rutile FeF2 (P42/mnm) by DFT (r2SCAN) -> density 4.334 g/cm³, ⟨d_NN⟩ 1.976 Å, unit cell dimension a 4.646 Å, c lattice constant 3.331 Å, mean Fe-site bond distance (CN = 6) 2.071 Å [measured: density = 4.28 g/cm³ (rutile), a = 4.697, c = 3.309 Å (rutile)]
L10 FeNi (P4/mmm), relaxed from Cmmm by DFT (PBE) -> density 8.413 g/cm³, ⟨d_NN⟩ 2.516 Å, unit cell dimension a 2.516 Å, c lattice constant 3.572 Å, shortest interatomic distance involving Ni 2.516 Å [measured: a = 2.533, c = 3.582 Å (tetrataenite, tetraauricupride type, primitive tetragonal cell, Z=1); FeNi (tetrataenite, P4/mmm): density = 8.275 g/cm³ (calculated from cell)]
6H-zinc sulphide, initial space group P63mc, form 2 by DFT (PBEsol) -> density 4.210 g/cm³, ⟨d_NN⟩ 2.319 Å, unit cell dimension a 3.786 Å, c lattice constant 18.58 Å, shortest interatomic distance involving Zn 2.318 Å [measured: density = 4.099 g/cm³ (6H), a = 3.82, c = 18.71 Å (6H)]
AgMn (Pm-3m) by DFT (PBEsol) (remark: not the ground state) -> density 8.576 g/cm³, ⟨d_NN⟩ 2.736 Å, unit cell dimension a 3.159 Å, mean Mn-site bond distance (CN = 8) 2.736 Å
Ga5N4Sb (I-4m2) by DFT (PBEsol) -> density 6.114 g/cm³, ⟨d_NN⟩ 2.057 Å, unit cell dimension a 3.161 Å, c lattice constant 28.62 Å, mean N-site bond distance (CN = 4) 1.950 Å
ScGa2AlSe6 (R3) by DFT (LDA) -> density 5.388 g/cm³, ⟨d_NN⟩ 2.504 Å, unit cell dimension a 6.465 Å, c lattice constant 17.50 Å, mean Se-site bond distance (CN = 4) 2.591 Å
V2WHfO8 (P2) by DFT (PBE) -> density 6.538 g/cm³, ⟨d_NN⟩ 1.943 Å, unit cell dimension a 5.520 Å, b 5.512 Å, c lattice constant 5.649 Å, angle β between the conventional lattice vectors a and c 119.0 degrees
Co2CaPAs (I4mm) by DFT (PBEsol) -> density 5.960 g/cm³, ⟨d_NN⟩ 2.383 Å, unit cell dimension a 3.868 Å, c lattice constant 9.828 Å, mean Co-site bond distance (CN = 4) 2.254 Å
La5N4Sb (C2/m) by DFT (PBEsol) -> density 6.601 g/cm³, ⟨d_NN⟩ 2.543 Å, unit cell dimension a 12.31 Å, b 3.680 Å, c lattice constant 10.87 Å, angle β between the conventional lattice vectors a and c 117.0 degrees
wurtzite mercuric telluride by DFT (PBEsol) -> density 7.841 g/cm³, ⟨d_NN⟩ 2.825 Å, unit cell dimension a 4.607 Å, c lattice constant 7.561 Å, mean Hg-site bond distance (CN = 4) 2.826 Å [measured: HgTe (cubic, F-43m): density = 8.09 g/cm³]
copper (Cu) by DFT (PBEsol) -> density 9.302 g/cm³, ⟨d_NN⟩ 2.522 Å, unit cell dimension a 3.567 Å, mean Cu-site bond distance (CN = 12) 2.522 Å [measured: density = 8960 kg/m³ (at STP), a = 3.61 Å (fcc, 298 K)]
NiMnFe2 (P4/mmm) by DFT (PBEsol) (remark: doubtful) -> density 8.881 g/cm³, ⟨d_NN⟩ 2.443 Å, unit cell dimension a 2.451 Å, c lattice constant 21.05 Å, mean Mn-site bond distance (CN = 14) 2.593 Å
NbYCd2O6 (Fm-3m) by DFT (PBEsol) -> density 5.994 g/cm³, ⟨d_NN⟩ 2.169 Å, unit cell dimension a 8.228 Å, mean Cd-site bond distance (CN = 12) 2.911 Å
CrTi4N3 (P63/mmc) by DFT (PBEsol) -> density 5.506 g/cm³, ⟨d_NN⟩ 2.157 Å, unit cell dimension a 2.940 Å, c lattice constant 23.00 Å, mean Cr-site bond distance (CN = 12) 2.826 Å
ordered AlSe0.5S0.5 (P3m1) by PBE+D3(BJ) -> density 2.985 g/cm³, ⟨d_NN⟩ 2.384 Å, unit cell dimension a 3.638 Å, c lattice constant 32.02 Å
β-NaFeO2-type LGSe by DFT (r2SCAN) -> density 4.160 g/cm³, ⟨d_NN⟩ 2.438 Å, unit cell dimension a 6.873 Å, b 8.278 Å, c lattice constant 6.584 Å, mean Ga-site bond distance (CN = 4) 2.414 Å [measured: density = 4.24 g/cm³ (single crystal, calculated from X-ray cell), a = 6.832, b = 8.237, c = 6.535 Å (diffraction, on the paper's own axes)]
wurtzite InP (P63mc) by DFT (PBEsol) -> density 4.782 g/cm³, ⟨d_NN⟩ 2.541 Å, unit cell dimension a 4.146 Å, c lattice constant 6.804 Å, mean In-site bond distance (CN = 4) 2.543 Å [measured: InP (F-43m): density = 4.81 g/cm³; InP (P63mc): a = 4.142, c = 6.801 Å (nanostructure, X-ray diffraction)]
SiGe9 (Imm2) by DFT (PBEsol) -> density 4.998 g/cm³, ⟨d_NN⟩ 2.439 Å, unit cell dimension a 4.005 Å, b 20.01 Å, c lattice constant 5.653 Å, mean Si-site bond distance (CN = 4) 2.416 Å
cubic LAO (Pm-3m), (001) biaxial strain, ε = -0.75% by DFT (PBEsol) -> density 6.662 g/cm³, ⟨d_NN⟩ 2.034 Å, minimum first-shell distance around O 1.874 Å, d_max from O to its first coordination shell 1.898 Å, (001) out-of-plane strain 0.550 % [measured: unstrained LaAlO3 (pseudocubic perovskite, R-3c): density = 6.51 g/cm³ (single crystal, 298 K)]
zinc(II) selenide (ZnSe) by DFT (r2SCAN) -> density 5.274 g/cm³, ⟨d_NN⟩ 2.453 Å, unit cell dimension a 5.665 Å, mean Se-site bond distance (CN = 4) 2.453 Å [measured: density = 5.26 g/cm³ (cubic), a = 5.67 Å (298 K)]
TiGe2TaO6 (P4/mmm) by DFT (PBEsol) -> density 6.434 g/cm³, ⟨d_NN⟩ 2.055 Å, unit cell dimension a 3.943 Å, c lattice constant 7.802 Å, mean Ti-site bond distance (CN = 6) 1.950 Å
beta-GaNi by DFT (PBEsol) -> density 8.990 g/cm³, ⟨d_NN⟩ 2.488 Å, unit cell dimension a 2.873 Å, mean Ga-site bond distance (CN = 8) 2.488 Å [measured: a = 2.879 Å (β, CsCl type)]
RuLiF6 (R-3) by DFT (PBE) -> density 3.334 g/cm³, ⟨d_NN⟩ 1.908 Å, unit cell dimension a 5.297 Å, c lattice constant 13.65 Å, mean Ru-site bond distance (CN = 6) 1.887 Å [measured: a = 5.074, c = 13.524 Å (299 K, synchrotron powder XRD)]
ReW2O9 (P-3m1) by DFT (PBEsol) -> density 7.071 g/cm³, ⟨d_NN⟩ 1.886 Å, unit cell dimension a 5.367 Å, c lattice constant 6.569 Å
gamma-GeTe (Pnma) by DFT (PBEsol) -> density 6.280 g/cm³, b 4.091 Å, c lattice constant 7.100 Å [measured: GeTe (R3m): density = 6.2 g/cm³]
ruthenium ditelluride (RuTe2) (Pa-3), (001) biaxial strain, ε = +2% by DFT (PBE) -> density 8.480 g/cm³, ⟨d_NN⟩ 2.682 Å, minimum first-shell distance around Ru 2.682 Å, d_max from Ru to its first coordination shell 2.720 Å, (001) out-of-plane strain -0.718 % [measured: unstrained RuTe2 (pyrite, Pa-3): density = 9.066 g/cm³]
MoTa3Co8 (P3m1) by DFT (LDA) -> density 13.06 g/cm³, ⟨d_NN⟩ 2.436 Å, unit cell dimension a 4.640 Å, c lattice constant 7.570 Å, mean Mo-site bond distance (CN = 16) 2.741 Å
VBN2 (P-6m2) by rVV10 (remark: not the ground state) -> density 3.111 g/cm³, ⟨d_NN⟩ 1.716 Å, unit cell dimension a 2.972 Å, mean V-site bond distance (CN = 3) 1.716 Å
HfSe (P-6m2) by DFT (r2SCAN) -> density 11.12 g/cm³, ⟨d_NN⟩ 2.712 Å, unit cell dimension a 3.512 Å, c lattice constant 3.601 Å, mean Se-site bond distance (CN = 6) 2.712 Å
Heusler Ru2AlTi (Fm-3m) by DFT (PBEsol) -> density 8.416 g/cm³, ⟨d_NN⟩ 2.609 Å, unit cell dimension a 6.024 Å, mean Al-site bond distance (CN = 8) 2.609 Å
inverse perovskite PbBa3O, (001) biaxial strain, ε = -1.6% by DFT (PBEsol) -> density 6.714 g/cm³, ⟨d_NN⟩ 2.911 Å, minimum first-shell distance around Pb 3.783 Å, d_max from Pb to its first coordination shell 3.832 Å, (001) out-of-plane strain 0.942 %
MnAgP (P-62m) by DFT (PBEsol) -> density 7.157 g/cm³, ⟨d_NN⟩ 2.482 Å, unit cell dimension a 6.585 Å, c lattice constant 3.592 Å, mean Ag-site bond distance (CN = 4) 2.479 Å